DFT results

r2SCAN+D3(BJ) run on SbNS₂Cl₆ (Immm), at p = 6 GPa finished: computed band gap = 1.35 eV
HSE06 run on tantalum ruthenium germanide TaRuGe (P6̄m2) finished: computed band gap = 0.00 eV
LDA run on Cu-Sn compound Cu₄Sn (R3̄m) finished: computed band gap = 0.00 eV
HSE06 run on ordered Rb₀.₂₅Li₀.₇₅AlH (Pm) finished: computed band gap = 0.53 eV
PBEsol run on Mn-Ni-Fe compound MnNi₅Fe₂ (I4/mmm), -1% (001) biaxial strain finished: computed band gap = 0.00 eV
HSE06 run on cesium rubidium thallium iodide Cs₂RbTl₃I₆ (C2/m) finished: computed band gap = 3.89 eV
HSE06 run on V3WSi2C6 (P3m1), on the lattice of Nb3WSi2C6 finished: computed band gap = 0.00 eV
HSE06+D3 run on FeN3O3Br (P63mc) finished: computed band gap = 2.50 eV
EV93 run on YbI2 (Pnnm), +3.6% shear strain between [001] and [100] (remark: 4f levels left out) finished: computed band gap = 4.18 eV
r2SCAN run on magnesium yttrium nitride Mg₂Y₆N (Fm3̄m), -0.8% (001) biaxial strain finished: computed band gap = 0.00 eV
evGW0@r2SCAN run on CuAg₃Hg₂Si₂S₈ (P1) finished: computed band gap = 1.34 eV
HSE06 run on Hg-Sn-Bi compound HgSnBi₂ (P4₂/mmc) finished: computed band gap = 0.00 eV
PBEsol0 run on CdZn5Se2Te4 (P3m1), on the lattice of MgZn5Se2Te4 finished: computed band gap = 1.79 eV
r2SCAN+D3(BJ) run on monoclinic scandia, at p = 1.5 GPa finished: computed band gap = 4.08 eV; vs measured: Sc2O3 (cubic, Ia-3) at ambient pressure: band gap = 6.0 eV
r2SCAN0 run on Bi₅Sb₃O₁₄ (P1̄) finished: computed band gap = 3.04 eV
r2SCAN-L run on HfMoCN (P3m1), on the lattice of NbMoCN finished: computed band gap = 0.00 eV
PBE0@PBE run on ordered Sr₀.₅Ba₀.₅HfO₃ (P4/mmm) finished: computed band gap = 6.15 eV
HSE06 run on U-Pd-Al compound UPd₅Al₂ (I4/mmm) finished: computed band gap = 0.00 eV
HSE06 run on In₆AlAs₂P₅ (Cm) finished: computed band gap = 1.39 eV
r2SCANh run on monoclinic Cu₂SiS₃ finished: computed band gap = 2.43 eV; vs measured: band gap = 2.56 eV (powder)
HSE12 run on Sr₂Pb₂Mg₂P₂BiSb (Cm), cell parameters taken from Sr₂Ca₂Mg₂P₂BiSb finished: computed band gap = 0.78 eV
HSE06 run on In₆GaP₂Sb₅ (R3m) finished: computed band gap = 0.00 eV
HSE06 run on β-diplatinum silicide finished: computed band gap = 0.00 eV
HSE12s run on Zr-Mn-Zn-Hg compound ZrMnZn₃Hg (R3m) finished: computed band gap = 0.00 eV
r2SCAN run on V6NiP (P-3) finished: computed band gap = 0.00 eV
HSE06 run on sodium gold cobalt oxide Na₂AuCoO₄ (Pm), at p = 8 GPa finished: computed band gap = 3.39 eV
HSE06 run on ordered In₀.₂₅Al₀.₇₅P₀.₅As₀.₅ (R3m) finished: computed band gap = 2.02 eV
WC run on ordered PbCdS₁.₅Se₀.₅ (Pmm2) finished: computed band gap = 0.92 eV
PBEsol run on EuB6 (Pm-3m) finished: computed band gap = 0.00 eV
PBEsol run on AlPO4 (P6422), -2% biaxial strain in the (0001) plane finished: computed band gap = 5.50 eV; vs measured: unstrained AlPO4 (phase not stated): optical gap = 8.1 eV
HSE06 run on Tl4Se5Te (I4/m), at 1 GPa finished: computed band gap = 0.00 eV
PBEsol run on magnesium iron nickel oxide Mg₅FeNi₂O₈ (P4/mmm) (remark: not the ground state) finished: computed band gap = 0.00 eV